DFT results

- rock-salt SrS [Fm-3m], at 2 GPa: PBEsol atomic volume 25.7 Å3/atom; vs lab value: SrS (Fm-3m) at ambient pressure: volume = 27.14 Å³/atom (diffraction)
- cubic argentous oxide, at 6 GPa: PBEsol atomic volume 16.4 Å3/atom; vs lab value: Ag2O (Pn-3m) at ambient pressure: volume = 17.50 Å³/atom (diffraction)
- cubic aluminium arsenide, -2% strain applied along the [111] axis: PBE atomic volume 23.3 Å3/atom; vs lab value: unstrained AlAs (F-43m): volume = 22.67 Å³/atom (diffraction)
- LiScS2 [R-3m], at 2 GPa: PET-OMat-S (machine-learned potential) atomic volume 17.4 Å3/atom
- cubic Sc₃PbC [Pm3̄m]: MS2 atomic volume 18.9 Å3/atom
- tetragonal ordered Hf₀.₅Ti₀.₅O₂ [I4₁/amd]: PET-OMAD-S+D3(BJ) (machine-learned potential) atomic volume 11.8 Å3/atom
- fluorite-type AuGa₂, +1.5% strain applied along the [001] axis: CHGNet 0.3.0 (machine-learned potential) atomic volume 20.0 Å3/atom; vs lab value: unstrained AuGa2 (Fm-3m): volume = 18.57 Å³/atom (diffraction)
- cubic MoAl₃ [Pm3̄m]: SevenNet-0 (machine-learned potential) atomic volume 15.3 Å3/atom; vs lab value: MoAl3 (Cm): volume = 15.11 Å³/atom (diffraction)
- In4As3Sb [I-42m]: PET-OMAD-S (machine-learned potential) atomic volume 29.7 Å3/atom
- MoSi2-type Ti₂Pd [I4/mmm]: MEAM (force field) (remark: doubtful: it relaxed to a cell whose proportions differ from the given one's by over 8%) atomic volume 16.1 Å3/atom; vs lab value: volume = 16.00 Å³/atom (diffraction)
- rock-salt BaTe [Fm-3m], at 3 GPa: SCAN atomic volume 40.5 Å3/atom; vs lab value: BaTe (Fm-3m) at ambient pressure: volume = 42.62 Å³/atom (diffraction)
- hexagonal Pd₂CuIn [P6̄m2]: PBEsol atomic volume 15.6 Å3/atom
- B2AsSb [P-4m2]: PBE+SOC atomic volume 16.1 Å3/atom
- chalcopyrite AgInS2 [I-42d]: PBEsol atomic volume 23.8 Å3/atom; vs lab value: volume = 24.16 Å³/atom (diffraction)
- epsilon-tantalum mononitride [P6̄2m]: PBE atomic volume 11.4 Å3/atom; vs lab value: volume = 11.34 Å³/atom (diffraction)
- rock-salt TiN [Fm-3m]: r2SCAN atomic volume 9.5 Å3/atom; vs lab value: volume = 9.51 Å³/atom (diffraction)